Computed values

compound; space group; case; measured; functional; remark; result
Ac2H; R3m; -; -; r²SCAN+rVV10; -; computed band gap 0.00 eV
ThAs2; P4/nmm; -; volume = 23.86 Å³/atom (diffraction); r²SCAN; -; volume 24.2 Å³ per atom
SnLi4Sb3; P4/mmm; -; -; PBE; -; formation energy -0.40 eV per atom
CdYb2Sb2; Cmc21; -; -; r²SCAN+rVV10; -; "density 8.41 g/cm³; energy above competing phases 16 meV/atom; cohesive energy 3.20 eV/atom; states at Fermi level 0.25 per eV per atom"
Co2SrKO4; I-4; -; -; r²SCAN+U; -; magnetic moment 0.12 μB per atom
PtMgSi; P-62m; -; -; a learned potential, which relaxed it where DFT didn't; -; "volume, as a learned potential alone relaxes it 15.52 Å³ per atom; formation energy, as a learned potential alone relaxes it -0.605 eV per atom; energy above rivals, as a learned potential alone relaxes it 96 meV per atom"
half-Heusler SnCuMg; -; -; -; the RPA on formation and cohesion (on PBEsol's orbitals); from white Sn; formation energy by the RPA -0.22 eV per atom
delta-Ga3Ni5; -; -; -; PBEsol; -; "mean linear thermal expansion at 300 K in the full quasi-harmonic approximation by PBEsol 13.6 10⁻⁶/K; share of the other modes' expansion at 300 K that stiffening modes cancel, by PBEsol 0.0 %; product of the bulk modulus at 0 K and the squared mean linear expansion at 300 K by PBEsol 29.6 J/(m³ K²)"
Ca3H9B2As; P21; -; -; at 0 K, r²SCAN; -; "largest clamped Pockels coefficient r 3.42 pm/V; clamped n³r in the best direction 29.9 pm/V; largest clamped n³r over the permittivity along the field 3.60 pm/V"
HgNdCsSe3; Cmcm; -; -; PBEsol, harmonic; -; "top of the phonon spectrum by PBEsol 192 cm⁻¹; most imaginary phonon (negative, or 0 if there is none) by PBEsol 0 cm⁻¹; lowest optical phonon at Γ (negative if imaginary) by PBEsol 28 cm⁻¹; mean frequency of Cs's vibrations by PBEsol 49 cm⁻¹; root-mean-square displacement of Cs along one axis at 298 K by PBEsol 0.178 Å; root-mean-square displacement of Cs along one axis at 0 K by PBEsol 0.0538 Å"
Al2CoMn; P4/mmm; -; -; phonons alone in PBEsol, with the spins held in order, at 300 K; -; "phonon-limited resistivity at 300 K 9.86 μΩ cm; phonon-limited mean free path of electrons at 300 K 24.6 nm"
Ti3Nd2O9; C2/m; -; -; r²SCAN; -; static dielectric constant 103.5
Ni2Er7Te2; Imm2; -; -; r²SCAN; -; "density 9.18 g/cm³; states at Fermi level 0.68 per eV per atom"
ReOsRbO8; I-4; -; -; r²SCAN, of the electrons alone, at long wavelengths; -; "refractive index 1.533; birefringence 0.052"
BiAgLi2Se3; Cc; -; -; G0W0 with spin-orbit coupling; -; computed band gap 2.24 eV
CuLiO; I4/mmm; -; -; r²SCAN+U; -; magnetic moment 0.00 μB per atom
D019 SnFe3; P63/mmc; -; -; r²SCAN; -; "root-mean-square Fermi velocity 5.16 10⁵ m/s; excess of the majority spin's squared plasma frequency over the minority's 20.1 eV²"
TlSbS2; R-3m; -; -; r²SCAN, averaged at 300 K; -; mean hole mass 0.313 mₑ
ThBa2PoO6; R-3; -; -; r²SCAN; -; magnetic moment 0.00 μB per atom
SnICl; Pnma; -; -; r²SCAN+rVV10; -; formation energy -0.89 eV per atom
YAgS2; I41md; -; -; DD-r²SCANH with spin-orbit coupling; -; excess of the least direct gap over the band gap by DD-r2SCANH 1.37 eV
SnMgLi2Te4; I-4; -; -; r²SCAN+rVV10; -; "density 4.26 g/cm³; energy above competing phases 14 meV/atom; cohesive energy 3.07 eV/atom"
CeSr2O4; Pbam; -; -; DD-r²SCANH with spin-orbit coupling; -; excess of the least direct gap over the band gap by DD-r2SCANH 0.06 eV
Sc2TcAu; Fm-3m; wavelength: 633, thickness: 10; -; r²SCAN; -; "mean absorption of a small sphere in water from 700 to 1350 nm 5.7 μm² per μm³; mean ε2 of the transitions between bands from 800 to 2500 nm 56.0"